Simulation summary

Ni substituting for Co in CoPd3Si4 (Pm) (1 in 4) was studied in PBEsol, where its substitution energy equals 0.17 eV.
CdSiP2 (I-42d) was studied in GW (G0W0@r²SCAN), where its calculated band gap equals 2.02 eV. Experimentally, it has a band gap of 2.2 eV.
The (010) surface of TaPt2Se3Te3 (Cm) (3.8 Å film) was studied in HSE06, where its calculated band gap equals 0.00 eV.
Within BLYP, Ag2ZnBr4 (P-42m, #111) is found to have a hole mass (harmonic mean over directions) of 0.982 m_e, a shear modulus (Hill average) of 4.57 GPa, a Young's modulus (Hill average) of 12.67 GPa, an elastic constant C11 of 22.75 GPa, an elastic constant C12 of 13.91 GPa and an elastic constant C13 of 18.10 GPa.